Simulation summary

Crystal	Symmetry	Case	experimental value	Functional	Remark	Result
Heusler YPd₂Pb	#225	-	-	DFT-r2SCAN	-	vibrational Helmholtz energy A_vib at 50 K 14 meV per atom; vibrational Helmholtz energy A_vib at 100 K 5 meV per atom; vibrational Helmholtz energy A_vib at 200 K -29 meV per atom; vibrational Helmholtz energy A_vib at 298 K -75 meV per atom; vibrational Helmholtz energy A_vib at 600 K -260 meV per atom; vibrational Helmholtz energy A_vib at 1000 K -565 meV per atom
monoclinic K₃Ca₂RuO₆	#12	at 300 K	-	DFT-r2SCAN	-	frequency ω at which the normalized cumulative κL of 100 nm grains reaches 50% 89 cm-1; frequency ω at which the normalized cumulative κL of 100 nm grains reaches 90% 242 cm-1
monoclinic CaSnV₂O₈	#12	-	-	DFT-r2SCAN	-	ΔE_hull 2 meV per atom; atomisation energy per atom 5.70 eV atom⁻¹; ρ_calc 3.81 g/cm³; ΔHf (incl. SOC) -2.576 eV atom⁻¹
triclinic AgTeS	#1	-	-	r2SCAN+rVV10	-	atomic volume 24.1 Å3/atom
orthorhombic CdZnO₂	#33	-	-	r2SCAN+SOC	The undoped crystal's own electrons and holes change the coefficient by 10 μV/K or more up to 10¹⁹ per cm³ at 600 K and up to 10²⁰ at 900 K, and the second set's often at heavier doping and lower temperature too. Those values, of which some even have their sign reversed, hang on the gap, and on giving electrons and holes the same relaxation time. r2SCAN usually makes a gap too narrow. HSE06 gives these bands a gap of 1.59 eV	thermoelectric power of the undoped crystal at 300 K with density-of-states scattering -739 μV/K; thermoelectric power of the undoped crystal at 600 K with density-of-states scattering -341 μV/K; thermoelectric power of the undoped crystal at 900 K with density-of-states scattering -214 μV/K
hexagonal Mo₂Ga₂C	#194	at 300 K	-	DFT-r2SCAN	-	phonon frequency below which 50% of the heat is carried 74 cm-1; phonon frequency below which 90% of the heat is carried 205 cm-1
monoclinic NdEr₃S₆	#11	-	-	DFT-r2SCAN	-	Fröhlich polaron constant α of conduction electrons 1.53; polaron binding energy for electrons 58 meV; electron polaron mass 0.95 m_e; Fröhlich electron-phonon coupling parameter for holes 1.64; hole polaron binding energy 63 meV; polaron-renormalized hole effective mass 1.0 m_e
beta′-As2Te3	P21/m	-	As2Te3 (alpha, monoclinic, C2/m): highest zone-centre phonon 200 cm⁻¹ (powder, 300 K, Raman spectroscopy)	r2SCAN+rVV10	has imaginary modes; without LO-TO splitting	highest phonon wavenumber at q = 0 (without LO–TO splitting) 207 cm-1
Ca3Al2P4	C2/c	at 300 K	-	DFT-r2SCAN	-	frequency ω at which the normalized cumulative κL of 100 nm grains reaches 50% 78 cm-1; frequency ω at which the normalized cumulative κL of 100 nm grains reaches 90% 223 cm-1
Zr2Se3S	Pmn21	-	-	r2SCAN+rVV10 and r2SCAN	signs depend on the cell's orientation	piezoelectric charge constant (d15) 10.8 pC/N; piezoelectric charge constant (d24) 10.2 pC/N; piezoelectric charge constant (d31) 0.0 pC/N; piezoelectric charge constant (d32) 0.0 pC/N; piezoelectric charge constant (d33) -1.8 pC/N
monoclinic NaNbO₂F₂	#14	mobile holes (h⁺)	-	r2SCAN+SOC	The holes are so heavy that they may hop rather than move in bands, which the calculation assumes	Seebeck coefficient α for a doping density of 1e+18/cm³ at 300 K 791 μV/K; Seebeck coefficient α for a doping density of 1e+19/cm³ at 300 K 592 μV/K; Seebeck coefficient α for a doping density of 1e+20/cm³ at 300 K 394 μV/K; Seebeck coefficient α for a doping density of 1e+21/cm³ at 300 K 194 μV/K
orthorhombic Sc₂Se₂S	#71	at 300 K	-	DFT-r2SCAN	-	a-axis phonon thermal conductivity κph 12 W/mK; b-axis lattice thermal conductivity 9.8 W/mK; LTC along the c-axis 5.2 W/mK
orthorhombic LiZnPO₄·H₂O	#33	electron carriers	-	HSE06+SOC	-	Seebeck coefficient α for a doping density of 1e+18/cm³ at 900 K -556 μV/K; Seebeck coefficient α for a doping density of 1e+19/cm³ at 900 K -359 μV/K; Seebeck coefficient α for a doping density of 1e+20/cm³ at 900 K -174 μV/K
fergusonite gadolinium tantalate	#15	-	-	DFT-PBEsol	-	band center of the strongest IR absorption 528 cm-1; maximum IR mode intensity 1364 km/mol; total infrared intensity 6237 km/mol; highest infrared-active longitudinal optical mode frequency 810 cm-1
monoclinic FePO₄·H₂O	#15	at 300 K	-	r2SCAN+U	-	median MFP of heat-carrying phonons 23 nm; v_median of heat-carrying phonons 3.3 km/s; median τph (heat carriers) 6.6 ps
Cu3POSe3	Cm	electrons	-	r2SCAN+SOC	The undoped crystal's own electrons and holes change the coefficient by 10 μV/K or more up to 10¹⁸ per cm³ at 600 K and up to 10¹⁹ at 900 K, and the second set's often at heavier doping and lower temperature too. Those values hang on the gap, and on giving electrons and holes the same relaxation time. r2SCAN usually makes a gap too narrow. HSE06 gives these bands a gap of 1.28 eV	highest power factor normalised by the relaxation time at 300 K with a Seebeck coefficient of magnitude no less than 100 microvolts per K 2.4 ×10¹⁰ W/(m K² s); highest power factor normalised by the relaxation time at 600 K with a Seebeck coefficient of magnitude no less than 100 microvolts per K 24 ×10¹⁰ W/(m K² s)
trigonal BaMg₂Sb₂	#164	-	-	r2SCAN+rVV10	-	vibrational Helmholtz energy A_vib at 50 K 25 meV per atom; vibrational Helmholtz energy A_vib at 100 K 20 meV per atom; vibrational Helmholtz energy A_vib at 200 K -3 meV per atom; vibrational Helmholtz energy A_vib at 298 K -38 meV per atom; vibrational Helmholtz energy A_vib at 600 K -188 meV per atom; vibrational Helmholtz energy A_vib at 1000 K -446 meV per atom
tetragonal diindium pentatelluride	#87	mobile holes (h⁺)	-	HSE06+SOC	-	Seebeck coefficient α for a doping density of 1e+18/cm³ at 600 K 678 μV/K; Seebeck coefficient α for a doping density of 1e+19/cm³ at 600 K 479 μV/K; Seebeck coefficient α for a doping density of 1e+20/cm³ at 600 K 283 μV/K; Seebeck coefficient α for a doping density of 1e+21/cm³ at 600 K 95 μV/K
CaPdBN	P4/nmm	electrons	-	HSE06+SOC	-	highest power factor normalised by the relaxation time at 300 K with a Seebeck coefficient of magnitude no less than 100 microvolts per K 16 ×10¹⁰ W/(m K² s); highest power factor normalised by the relaxation time at 600 K with a Seebeck coefficient of magnitude no less than 100 microvolts per K 62 ×10¹⁰ W/(m K² s)
K4Na2TeO6	P21/c	-	-	DFT-r2SCAN	-	centroid of the K-projected phonon DOS 143 cm-1; centroid of the Na-projected phonon DOS 208 cm-1; centroid of the Te-projected phonon DOS 242 cm-1; centroid of the O-projected phonon DOS 388 cm-1
orthorhombic Sr₂BiVO₆	#36	mobile holes (h⁺)	-	HSE06+SOC	-	Seebeck coefficient α for a doping density of 1e+18/cm³ at 300 K 706 μV/K; Seebeck coefficient α for a doping density of 1e+19/cm³ at 300 K 508 μV/K; Seebeck coefficient α for a doping density of 1e+20/cm³ at 300 K 309 μV/K; Seebeck coefficient α for a doping density of 1e+21/cm³ at 300 K 107 μV/K
rhombohedral Ba₃SmInS₆	#167	-	-	DFT-HSE06	-	ε∞ 5.27; RI 2.29; Δn 0.124; normal-incidence reflectivity from ε∞ 0.154; αe 41.3 Å³ per formula unit
monoclinic LiSr₂ReN₄	#11	-	-	DFT-r2SCAN	-	total (electronic + ionic) dielectric constant 13.1
tetragonal MgAl₂SiN₄	#121	mobile holes (h⁺)	-	HSE06+SOC	-	Seebeck coefficient α for a doping density of 1e+18/cm³ at 600 K 832 μV/K; Seebeck coefficient α for a doping density of 1e+19/cm³ at 600 K 633 μV/K; Seebeck coefficient α for a doping density of 1e+20/cm³ at 600 K 435 μV/K; Seebeck coefficient α for a doping density of 1e+21/cm³ at 600 K 238 μV/K
Ba3LaIrO6	R-3c	-	-	DFT-r2SCAN	-	ε∞ 4.84; ε_ion 12.5; RI 2.20; Δn 0.164; normal-incidence reflectivity from ε∞ 0.141; αe 24.8 Å³ per formula unit
MnNb3S6	P6322	-	-	DFT-r2SCAN	-	average on-site force constant of Mn 79 N/m; average on-site force constant of Nb 278 N/m; average on-site force constant of S 175 N/m
hexagonal Nb₄InAlC₂	#187	-	-	DFT-r2SCAN	-	ρ (I ∥ a) at 300 K 17 uOhm cm; ρc(300 K) 73 uOhm cm
tetragonal Hf₇ZrO₁₆	#119	-	-	DFT-r2SCAN	-	highest infrared-active longitudinal optical mode frequency 727 cm-1
tetragonal SrZnCl₄	#88	-	-	r2SCAN and r2SCAN+rVV10	-	total (electronic + ionic) dielectric constant 8.0
FeSeS	Pmn21	-	-	DFT-r2SCAN	-	centroid of the Fe-projected phonon DOS 274 cm-1; centroid of the Se-projected phonon DOS 207 cm-1; centroid of the S-projected phonon DOS 323 cm-1
tetragonal BeCdGe₂P₄	#82	at 600 K	-	DFT-r2SCAN	-	a-axis phonon thermal conductivity κph 9.7 W/mK; b-axis lattice thermal conductivity 9.7 W/mK; LTC along the c-axis 7.9 W/mK
Cu2ZnSnS4	Pmn21	-	-	DFT-r2SCAN	-	average on-site force constant of Cu 62 N/m; average on-site force constant of Zn 103 N/m; average on-site force constant of Sn 208 N/m; average on-site force constant of S 146 N/m